When yttrium carbide (YC2) in P6/mmm is calculated with rSCAN, the volume per atom is 10.8 Å^3/atom. In the lab, YC2 (I4/mmm) shows a volume of 13.95 Å³/atom (diffraction).
We ran PBEsol on intermetallic CoAgCu2 in Pmm2 (uniaxial strain ∥ [001]: -1.6%) (remark: doubtful) and found that its strain averaged over the two transverse directions is 0.538 %.
We ran PBE on aluminum phosphide (Al2P3) in C2/m and found that its volume per atom is 19.8 Å^3/atom.
We ran rev-vdW-DF2 on Sn2AsI in Pmc2_1 and found that its lattice constant a is 4.227 Å, its unit-cell parameter b is 4.946 Å, its lattice parameter c is 12.13 Å, its theoretical density is 5.754 g/cm3, its avg. NN distance rNN is 2.821 Å and its shortest As–neighbor distance in the first coordination shell is 2.647 Å.